Calculations on CaCd7O8 (#156) with DFT-PBEsol (remark: doubtful: the gap is so narrow that the bands may be inverted) yield a hole eff. mass (directional harmonic avg.) of 0.210 m_0.
With DFT (LDA), we obtain for MoWFe8 (#65) (remark: doubtful: it includes the strain energy of another functional's geometry) a formation energy per atom of 0.10 eV/atom.
As measured, unstrained Al2Se3 (Cc) has a volume of 24.63 Å³/atom (diffraction). Calculations on Al2Se3 (Cc) (+2% biaxial strain in the (001) plane) with HISS yield a volume of 25.9 A^3/atom.
With DFT (LDA), we obtain for TaMoCuPt (#47) (same cell size and shape as TaMoIrPt) an electronic density of states near the Fermi level (within about 0.2 eV) of 0.858 states/eV per atom and a mean Fermi velocity ⟨vF⟩ of 3.958 10⁵ m/s.
With DFT-r2SCAN, we obtain for LiLa2CuO2Se2 (#115) a density of 6.062 g/cm^3, a ⟨dNN⟩ of 2.445 angstrom, an a-axis length of 4.076 angstrom, a cell length c of 8.872 angstrom and a mean bond length between the Se site and its 4 nearest neighbours of 2.511 angstrom.
Calculations on beta1-Cu3Al (#225) ([001] axis strained by +2%, remaining dimensions unchanged) with mBEEF yield an electronic density of states near the Fermi level (within about 0.2 eV) of 0.257 states/eV per atom, a mean Fermi velocity ⟨vF⟩ of 12.29 10⁵ m/s, an energy difference ΔE with respect to the unstrained lattice of 0.782 meV per atom and a uniaxial stress σ (positive in tension) of 2.611 GPa.
With HISS, we obtain for Cs3Rb2CuSb2 (#166) (shear strain of +3% between the [0001] and [11-20] directions) a calculated Eg (direct) of 2.100 eV.
Calculations on BaSrAl2Ga2O8 (#147) (+1% (0001) biaxial strain) with r2SCAN+SOC yield an energy difference ΔE with respect to the unstrained lattice of 2.028 meV per atom and a mean in-plane stress (negative in compression) of 2.295 GPa.